First-principles data

rhombohedral ordered In1.5Ga0.5S3 (space group #146) / MACE-MPA-0 (machine-learned potential) / lowest ω_opt(Γ) (< 0 if imaginary): 57.57 cm-1
tetragonal Ti3Al (space group #139) / DFT (PBEsol) / B_0: 119 GPa; vs measured: Ti3Al (P63/mmc): bulk modulus = 113 GPa
rhombohedral MgZn5 (space group #155) / DFT (PBEsol) / mass per unit volume: 6.475 g/cm³ / avg. NN distance r_NN: 2.697 Å / a: 4.681 Å / c lattice constant: 14.24 Å / average distance from the Zn site to its 12 nearest neighbors: 2.772 Å
tetragonal Hf2WNi (space group #123) / HSE06 hybrid DFT / E_form: -0.10 eV atom⁻¹
orthorhombic LaPd2Al (space group #59) / DFT-LDA (remark: doubtful: it includes the strain energy of another functional's geometry) / E_form: -0.83 eV atom⁻¹
orthorhombic ZrMoN2 (space group #38) / DFT (PBEsol) / calculated bandgap: 0.00 eV
orthorhombic Sn2H3Br (space group #63) / rVV10 / hole conductivity effective mass (directional harmonic mean): 0.236 m_e
tetragonal Ga2AlBN4 (space group #111) / GW (G0W0@r2SCAN) / calculated E_g^dir: 4.424 eV
Pb2CdSnSe4 (space group P2/m) / DFT-LDA (remark: without LO-TO splitting) / highest Γ-point phonon frequency: 151 cm-1
cubic CdLaYAl (space group #216), using the MgLaYAl cell parameters / PET-MAD-S 1.6 (machine-learned potential) (remark: without LO-TO splitting) / highest Γ-point phonon frequency: 185 cm-1
MgPb2SnTeS3 (space group Pm) / PET-OMat-S (machine-learned potential) / arithmetic mean of the Voigt and Reuss shear moduli: 18.21 GPa / E_VRH: 46.68 GPa / maximum phonon frequency at Γ (simulation cell): 260.4 cm-1 / energy of mixing ΔE_mix (reference states: MgPb2SnTe4 and MgPb2SnS4, both in space group P2/m): 12.63 meV/atom / polycrystalline Poisson's ratio ν (Hill average): 0.282 / longitudinal sound velocity v_l (polycrystalline): 3.164 km/s
hexagonal Sc3Ir2In3 (space group #189) / HSE06 hybrid DFT / D(E) averaged from about 0.2 eV below to about 0.2 eV above E_F: 0.669 states/eV per atom
monoclinic Cu2B2Te3S (space group #5) / PET-OMat-S (machine-learned potential) / E_form: 0.05 eV atom⁻¹
trigonal ZrPt2SSe5 (space group #156), uniaxial strain ε = +0.75% along [0001] / r2SCAN+D3(BJ) / lowest ω_opt(Γ) (< 0 if imaginary): 23.91 cm-1
rhombohedral Ga3AlP2Sb2 (space group #160), uniaxial strain ε = -1.2% along [11-20] / DFT (PBEsol) / strain energy per atom: 0.867 meV/atom / uniaxial tensile stress (negative in compression): -1.052 GPa
In4GaP3As2 (space group Imm2), on the lattice of In4GaP3Sb2 / r2SCAN meta-GGA / avg. NN distance r_NN: 2.614 Å / average distance from the As site to its 4 nearest neighbors: 2.663 Å
monoclinic Cu2Al (space group #12), using the Ag2Al cell parameters / EAM (force field) / lowest ω_opt(Γ) (< 0 if imaginary): 33.17 cm-1
tetragonal ZrS (space group #129) / HSE06 hybrid DFT / D(E) averaged from about 0.2 eV below to about 0.2 eV above E_F: 0.548 states/eV per atom / ⟨v_F⟩: 5.666 10⁵ m/s
tetragonal Hf4RhIn (space group #123), -2.4% (001) biaxial strain / TASK / D(E) averaged from about 0.2 eV below to about 0.2 eV above E_F: 0.510 states/eV per atom
rhombohedral ordered Ta0.25Nb0.75Se2 (space group #166) / rVV10 / elastic constant C33: 54.56 GPa / elastic constant C44: 5.70 GPa / maximum phonon frequency at Γ (simulation cell): 284.0 cm-1 / energy of mixing ΔE_mix (reference states: TaSe2 and NbSe2, both in space group R-3m): -1.404 meV/atom / polycrystalline Poisson's ratio ν (Hill average): 0.298
hexagonal LaNiSn (space group #194) / WC / D(E) averaged from about 0.2 eV below to about 0.2 eV above E_F: 1.086 states/eV per atom
rhombohedral Mg2Zn3Se2Te3 (space group #160) / PET-MAD-S 1.6 (machine-learned potential) / elastic constant C44: 16.43 GPa / polycrystalline Poisson's ratio ν (Hill average): 0.306 / longitudinal sound velocity v_l (polycrystalline): 3.942 km/s / polycrystalline shear wave velocity: 2.084 km/s / elastic Debye temperature θ_D: 228.7 K
BeGeN2 (space group I-42d) / DFT-LDA / calculated E_g^dir: 3.234 eV; vs measured: BeGeN2 (Pmc21): band gap = 4.9 eV (powder, diffuse reflectance)
tetragonal PbMgSSe (space group #115) / DFT (PBEsol) / E_form: -0.75 eV atom⁻¹
monoclinic Sn5Se7 (space group #12) / DFT-LDA (remark: doubtful: it includes the strain energy of another functional's geometry) / E_form: -0.39 eV atom⁻¹
Bi2ZrO5 (space group Cmc21) / SevenNet-0 (machine-learned potential) / mean atomic volume: 17.7 A^3/atom
MgGeSbAsO8 (space group Cm) / vdW-DF-cx / m_e*: 0.31 m_e
orthorhombic ScInZr2C4 (space group #65) / r2SCAN meta-GGA / room-temperature resistivity: 35.7 uOhm cm
MgMnC2O6 (space group R-3), -1.5% biaxial strain in the (10-10) plane, other dimensions held / DFT-LDA / largest atomic spin magnetic moment: 4.804 Bohr magnetons
hexagonal LiNbO2 (space group #194) / DFT (PBEsol) / lowest ω_opt(Γ) (< 0 if imaginary): 70.55 cm-1 / mean phonon thermal conductivity κ_ph at a temperature of 300 K: 22.61 W/(m K) / lattice thermal conductivity perpendicular to the c axis at 300 K: 31.37 W/(m K) / Tr(κ_L)/3 at 300 K with zero isotopic mass variance: 23.01 W/(m K)
tetragonal La2Cr4SiGe3C2 (space group #107) / DFT (PBEsol) / net magnetization: 0.14 μB per atom
trigonal GeSi5 (space group #156) / DFT (PBEsol) / mean atomic volume: 20.5 A^3/atom